V4Pt (Fmmm) (at 12 GPa) was studied in r²SCAN, where its a-axis length equals 3.127 Å, its unit-cell parameter b equals 4.212 Å, its lattice parameter c equals 19.78 Å, its volumetric mass density equals 10.17 g/cm3, its average nearest-neighbor distance equals 2.488 Å and its average of the 8 shortest interatomic distances from the Pt site equals 2.607 Å. Within HSE06+D3, C2H6Se6 (P2_1/c) (uniaxially strained by -0.5% along [010]) is found to have an a-axis length of 9.365 Å, a unit-cell parameter b of 4.314 Å, a lattice parameter c of 15.41 Å, a volumetric mass density of 2.905 g/cm3, an average nearest-neighbor distance of 1.517 Å and a shortest center-to-vertex distance in the C coordination polyhedron of 1.461 Å. Ni7Al (I4/mmm) was studied in GGA-PBEsol, where its a-axis length equals 3.488 Å, its lattice parameter c equals 13.96 Å, its volumetric mass density equals 8.558 g/cm3 and its average nearest-neighbor distance equals 2.443 Å. ordered Hf1.5Ti0.5Ru (Amm2) was studied in GGA-PBEsol, where its a-axis length equals 4.508 Å, its unit-cell parameter b equals 4.510 Å, its lattice parameter c equals 10.19 Å, its volumetric mass density equals 12.59 g/cm3 and its average nearest-neighbor distance equals 2.734 Å. Within GGA-PBEsol, Mn5B2 (C2/c) (uniaxially strained by +1% along [010]) is found to have an a-axis length of 11.20 Å, a unit-cell parameter b of 4.416 Å, a lattice parameter c of 5.205 Å, a volumetric mass density of 7.709 g/cm3, an average nearest-neighbor distance of 2.036 Å and a shortest center-to-vertex distance in the Mn coordination polyhedron of 2.011 Å. FeBi2O6 (Pnnm) was studied in r²SCAN, where its a-axis length equals 5.350 Å, its unit-cell parameter b equals 5.709 Å, its lattice parameter c equals 8.461 Å, its volumetric mass density equals 7.322 g/cm3, its average nearest-neighbor distance equals 1.947 Å and its shortest center-to-vertex distance in the Bi coordination polyhedron equals 2.239 Å. kotulskite (PdTe) (P63/mmc) was studied in r²SCAN, where its a-axis length equals 4.184 Å, its lattice parameter c equals 5.740 Å, its volumetric mass density equals 8.930 g/cm3, its average nearest-neighbor distance equals 2.810 Å, its shortest center-to-vertex distance in the Te coordination polyhedron equals 2.810 Å and its distance from Te to its farthest first-shell neighbor equals 2.810 Å. Experiment gives it a = 4.152, c = 5.67 Å (NiAs type) and a density of 9.18 g/cm³ (kotulskite, nickeline type). Within r²SCAN, Hf2TlC (P6_3/mmc) (uniaxially strained by +3% along [0001]) is found to have an a-axis length of 3.313 Å, a lattice parameter c of 15.17 Å, a volumetric mass density of 13.21 g/cm3, an average nearest-neighbor distance of 2.503 Å, a shortest center-to-vertex distance in the Hf coordination polyhedron of 2.268 Å and a distance from Hf to its farthest first-shell neighbor of 2.268 Å. As measured, unstrained Hf2TlC (Cr2AlC type (H-phase), P63/mmc) has a = 3.32, c = 14.63 Å. As measured, unstrained Hf2TlC (M2AX (211 MAX phase), P63/mmc) has a density of 13.65 g/cm³ (theoretical density from lattice parameters). Re2GaC (P63/mmc) was studied in r²SCAN, where its a-axis length equals 2.865 Å, its lattice parameter c equals 14.04 Å, its volumetric mass density equals 15.12 g/cm3, its average nearest-neighbor distance equals 2.285 Å and its minimum distance from Re to any other atom equals 2.144 Å. Within r²SCAN, YPtSiGe (C2/m) is found to have an a-axis length of 17.12 Å, a unit-cell parameter b of 4.127 Å, a lattice parameter c of 8.520 Å, a volumetric mass density of 8.490 g/cm3, an average nearest-neighbor distance of 2.591 Å and a lattice angle β of the conventional cell of 90.02 deg. ZnZr4In5 (P4/mmm) was studied in r²SCAN, where its a-axis length equals 3.242 Å, its lattice parameter c equals 20.37 Å, its volumetric mass density equals 7.791 g/cm3 and its average nearest-neighbor distance equals 3.039 Å. Within r²SCAN, TiNi5Cu2 (I4/mmm) is found to have an a-axis length of 3.597 Å, a lattice parameter c of 13.79 Å, a volumetric mass density of 8.719 g/cm3, an average nearest-neighbor distance of 2.483 Å, a shortest center-to-vertex distance in the Ti coordination polyhedron of 2.502 Å and a distance from Ti to its farthest first-shell neighbor of 2.543 Å. C4H12Si (Pnma) (at 2 GPa) was studied in HSE06+D3, where its a-axis length equals 12.23 Å, its unit-cell parameter b equals 7.460 Å, its lattice parameter c equals 5.901 Å, its volumetric mass density equals 1.089 g/cm3, its average nearest-neighbor distance equals 1.135 Å and its shortest center-to-vertex distance in the C coordination polyhedron equals 1.088 Å. As measured, C4H12Si (Pnma) has a = 13.131, b = 8.198, c = 6.329 Å (single crystal, 100 K, single-crystal X-ray diffraction, on the paper's own axes). Within GGA-PBEsol, Mo2CrN (P6_3/mmc) is found to have an a-axis length of 2.848 Å, a lattice parameter c of 13.85 Å, a volumetric mass density of 8.807 g/cm3 and an average nearest-neighbor distance of 2.257 Å. Within HSE, ordered Cd0.2Zn0.8S0.4Se0.6 (Imm2) ((100) plane strained biaxially by -2%) is found to have an a-axis length of 4.065 Å, a unit-cell parameter b of 3.935 Å, a lattice parameter c of 27.95 Å, a volumetric mass density of 5.013 g/cm3, an average nearest-neighbor distance of 2.408 Å and a shortest center-to-vertex distance in the Se coordination polyhedron of 2.433 Å. HfAg (P4/nmm) was studied in GGA-PBEsol, where its a-axis length equals 3.391 Å, its lattice parameter c equals 6.519 Å, its volumetric mass density equals 12.69 g/cm3 and its average nearest-neighbor distance equals 2.851 Å. Within r²SCAN, Sc4Co2NiZn (R-3m) (+4.5% uniaxial strain along [1-100]) is found to have an a-axis length of 4.611 Å, a lattice parameter c of 21.75 Å, a volumetric mass density of 5.415 g/cm3, an average nearest-neighbor distance of 2.670 Å, a shortest center-to-vertex distance in the Ni coordination polyhedron of 2.654 Å and a distance from Ni to its farthest first-shell neighbor of 2.830 Å. GaSbSe (Cm) was studied in r2SCAN+rVV10, where its a-axis length equals 15.57 Å, its unit-cell parameter b equals 3.906 Å, its lattice parameter c equals 6.315 Å, its volumetric mass density equals 5.096 g/cm3, its average nearest-neighbor distance equals 2.514 Å and its lattice angle β of the conventional cell equals 113.4 deg. Within r2SCAN+rVV10, MoSn2S4Se2 (P-3m1) is found to have an a-axis length of 3.600 Å, a lattice parameter c of 17.88 Å, a volumetric mass density of 5.125 g/cm3 and an average nearest-neighbor distance of 2.555 Å. Within r²SCAN, Au8In (I4/mmm) (uniaxially strained by -0.75% along [110]) is found to have an a-axis length of 8.757 Å, a lattice parameter c of 4.209 Å, a volumetric mass density of 17.40 g/cm3, an average nearest-neighbor distance of 2.918 Å, a shortest center-to-vertex distance in the In coordination polyhedron of 2.920 Å and a distance from In to its farthest first-shell neighbor of 2.957 Å. PdNiAu6 (I4/mmm) was studied in r²SCAN, where its a-axis length equals 4.101 Å, its lattice parameter c equals 15.58 Å, its volumetric mass density equals 17.07 g/cm3, its average nearest-neighbor distance equals 2.779 Å, its shortest center-to-vertex distance in the Au coordination polyhedron equals 2.739 Å and its distance from Au to its farthest first-shell neighbor equals 2.927 Å. Y2Zn2In (P4/mbm) was studied in r²SCAN, where its a-axis length equals 7.220 Å, its lattice parameter c equals 4.350 Å, its volumetric mass density equals 6.201 g/cm3 and its average nearest-neighbor distance equals 2.784 Å. Within r²SCAN, Zr2B3 (Cmcm) is found to have an a-axis length of 3.540 Å, a unit-cell parameter b of 20.43 Å, a lattice parameter c of 3.198 Å, a volumetric mass density of 6.171 g/cm3 and an average nearest-neighbor distance of 2.125 Å. Within r2SCAN+D3(BJ), C6H5ClN2 (P-1) is found to have an a-axis length of 6.361 Å, a unit-cell parameter b of 7.322 Å, a lattice parameter c of 8.111 Å, a volumetric mass density of 1.475 g/cm3 and an average nearest-neighbor distance of 1.171 Å. When it is measured, a = 6.617, b = 7.655, c = 8.35 Å (single crystal, 123 K, single-crystal X-ray diffraction, on the paper's own axes). AgAu3Hg4S4 (P-1) ((100) plane strained biaxially by +3%) was studied in HSE, where its a-axis length equals 6.460 Å, its unit-cell parameter b equals 7.254 Å, its lattice parameter c equals 7.827 Å, its volumetric mass density equals 8.301 g/cm3, its average nearest-neighbor distance equals 2.363 Å and its shortest center-to-vertex distance in the Hg coordination polyhedron equals 2.421 Å. In3As2Sb (P-3m1) was studied in r²SCAN, where its a-axis length equals 4.064 Å, its lattice parameter c equals 10.38 Å, its volumetric mass density equals 6.889 g/cm3, its average nearest-neighbor distance equals 2.860 Å, its shortest center-to-vertex distance in the Sb coordination polyhedron equals 3.082 Å and its distance from Sb to its farthest first-shell neighbor equals 3.082 Å. Within HSE06+D3, LaFAt2 (R3m) is found to have an a-axis length of 4.316 Å, a lattice parameter c of 24.88 Å, a volumetric mass density of 7.172 g/cm3 and an average nearest-neighbor distance of 2.948 Å. PdAu2Zn5 (I4/mmm) (at 8 GPa) was studied in r²SCAN, where its a-axis length equals 4.143 Å, its lattice parameter c equals 13.13 Å, its volumetric mass density equals 12.19 g/cm3, its average nearest-neighbor distance equals 2.614 Å, its shortest center-to-vertex distance in the Zn coordination polyhedron equals 2.599 Å and its distance from Zn to its farthest first-shell neighbor equals 2.930 Å. Within r²SCAN, LaIrSbO6 (P312) ((0001) plane strained biaxially by -4.5%) is found to have an a-axis length of 5.065 Å, a lattice parameter c of 5.467 Å, a volumetric mass density of 7.503 g/cm3, an average nearest-neighbor distance of 2.030 Å, a shortest center-to-vertex distance in the Sb coordination polyhedron of 1.979 Å and a distance from Sb to its farthest first-shell neighbor of 1.979 Å. Within GGA-PBEsol, Y2ZnAl (P4/mmm) is found to have an a-axis length of 3.517 Å, a lattice parameter c of 7.203 Å, a volumetric mass density of 5.035 g/cm3 and an average nearest-neighbor distance of 3.057 Å. Within r²SCAN, TaTiNb5Pd (Immm) (uniaxially strained by -2.4% along [100]) is found to have an a-axis length of 6.323 Å, a unit-cell parameter b of 6.594 Å, a lattice parameter c of 6.622 Å, a volumetric mass density of 9.621 g/cm3, an average nearest-neighbor distance of 2.821 Å and a shortest center-to-vertex distance in the Pd coordination polyhedron of 2.821 Å. BaCu3O4 (Cmmm) (uniaxially strained by +1.5% along [001]) was studied in r²SCAN, where its a-axis length equals 5.511 Å, its unit-cell parameter b equals 10.98 Å, its lattice parameter c equals 4.003 Å, its volumetric mass density equals 5.374 g/cm3, its average nearest-neighbor distance equals 2.035 Å and its shortest center-to-vertex distance in the Ba coordination polyhedron equals 2.824 Å. In the lab, BaCu3O4 (Cmmm) shows a = 5.5, b = 10.98, c = 3.92 Å (diffraction, on the paper's own axes).